Computed values

Crystal; Space group; Method; Result; lab value
K3Mn2PaSe6; #12; r2SCAN+rVV10 shifted to the HSE06 gap; "calculated onset above band gap 0.06 eV; onset of direct absorption at 10 per μm 2.76 eV; direct absorption at 589 nm 0.00 per μm; efficiency of an ideal solar cell 0.5 μm thick by direct absorption 10.5 %"; -
Y6SbSe5; C2/m; r2SCAN+rVV10; "absorption of a small sphere in water (400 to 700 nm) 31 μm²/μm³; absorption of a small sphere in water (700 to 1350 nm) 12 μm²/μm³"; -
DyNiC2; #38; DFT-r2SCAN; "interband ε2 (0.5 eV) 3.9; interband ε2 (0.75 eV) 4.8; interband ε2 (1 eV) 5.4; interband ε2 (1.25 eV) 6.6; interband ε2 (1.5 eV) 10; interband ε2 (2 eV) 17"; -
SrRhGeN; #129; DFT-r2SCAN; "mean Bader basin volume (Sr) 18.2 Å³; mean Bader basin volume (Rh) 19.7 Å³; mean Bader basin volume (Ge) 13.8 Å³; mean Bader basin volume (N) 19.4 Å³"; -
Ti3NiPt2GaAl2; #38; DFT-r2SCAN; Curie Weiss temperature 84 K; -
Mg2Au3Zn4; C2/m; DFT-r2SCAN; volume 16 Å³ per atom; -
HfZrRhCu; #216; DFT-r2SCAN; volume 17 Å³ per atom; -
Sc2CoRh; Fm-3m; DFT-r2SCAN; "reflectance (450 nm) 44 %; reflectance (550 nm) 49 %; reflectance (633 nm) 56 %; reflectance (650 nm) 56 %"; -
β-CeZnPO; -; DFT-HSE06; calculated least direct gap 2.09 eV; -
MgMnF5; P21/c; r2SCAN+U shifted to the HSE06 gap; "refractive index at long wavelengths 1.48; electronic permittivity 2.19; refractive index at 589 nm 1.49; birefringence at long wavelengths 0.080; birefringence at 589 nm 0.086; Abbe number 54"; -
ZrCl2; #2; r2SCAN+rVV10; volume 24 Å³ per atom; ZrCl2 (R3m): volume = 21.33 Å³/atom (diffraction)
AsP; #12; r2SCAN+rVV10; "interband ε2 (0.5 eV) 0.13; interband ε2 (0.75 eV) 0.09; interband ε2 (1 eV) 0.07; interband ε2 (1.25 eV) 0.09; interband ε2 (1.5 eV) 0.17; interband ε2 (2 eV) 3.2"; -